With HSEsol, we obtain for ZnGa14GeN16 (P-4m2) a magnetic moment of 0.0 μB/atom.
As measured, TlGaSe2 (I4/mcm) has a volume of 26.01 Å³/atom (diffraction). With r²SCAN, we obtain for thallium gallium selenide (I4/mcm, #140) a mean atomic volume of 26 Å^3/atom.
With r2SCAN+rVV10, we obtain for PbTb₂I₂ (P3̄m1, #164) a ΔE_f of -1.3 eV per atom.
Calculations on Pd2AlTe (P4/nmm) with r²SCAN yield a bulk elastic modulus of 42 GPa.
With r²SCAN, we obtain for CaRu₂Ge₂ (Fddd, #70) a modulus of elasticity in shear of 39 GPa and a Young's modulus of 104 GPa.
Calculations on a neutral Cd vacancy in Cs4Cd6OS7 (P1) with r2SCANh yield a vacancy-induced change in total magnetic moment of 0.00 μB.
With the study of a defect (r2SCAN+rVV10, along one configuration coordinate), we obtain for C on N's site in tetragonal CsN3 (I4/mcm) a RT width of the acceptor PL band of 0.47 eV and a HR factor of the defect of 17.4.
Calculations on LuBeAlO4 (Pnma) with GGA-PBEsol yield a computed direct band gap of 4.64 eV.